With PET-OMat-S (machine-learned potential), we obtain for monoclinic Cd2HgZnSe4 (Cm, no. 8) a volume of 28 Å³/atom.

Calculations on tetragonal ZrCu5Sb (P4/mmm, no. 123) with HSE06 yield a DOS within ~0.2 eV of E_F of 0.440 states/eV per atom.

Calculations on tetragonal AgCr2BiBr8 (I422, no. 97) with r2SCAN+rVV10 (remark: not the ground state) yield an E_form of -0.9 eV atom⁻¹.

Calculations on orthorhombic CdHg2STe2 (C222, no. 21) with HSE06 yield a volume of 29 Å³/atom.

With LDA, we obtain for orthorhombic MnPbSeTe (Pmn21, no. 31) (remark: not the ground state) a DOS within ~0.2 eV of E_F of 0.439 states/eV per atom, a spin polarisation in the vicinity of the Fermi level of -37.15 % and a highest spin moment of any atom of 3.953 μB.

With r2SCAN, we obtain for tetragonal ScIn2AlN4 (I-4, no. 82) a C33 of 208.0 GPa, a C44 of 91.64 GPa, a polycrystalline Poisson's ratio ν (Hill average) of 0.322, a longitudinal acoustic velocity (polycrystalline average) of 6.719 km/s, a polycrystalline shear wave velocity of 3.440 km/s and a θ_D from the mean sound velocity of 477.5 K.

With PBEsol, we obtain for orthorhombic VRh (Cmmm, no. 65) ((100) biaxial strain, ε = +1.5%) (remark: without LO-TO splitting) an ω_max(Γ) of 318 1/cm.

With rVV10, we obtain for SeO2 (Pmc21) a volume of 15 Å³/atom. Measurements on SeO2 (P42/mbc) find a volume of 14.58 Å³/atom (139 K, diffraction).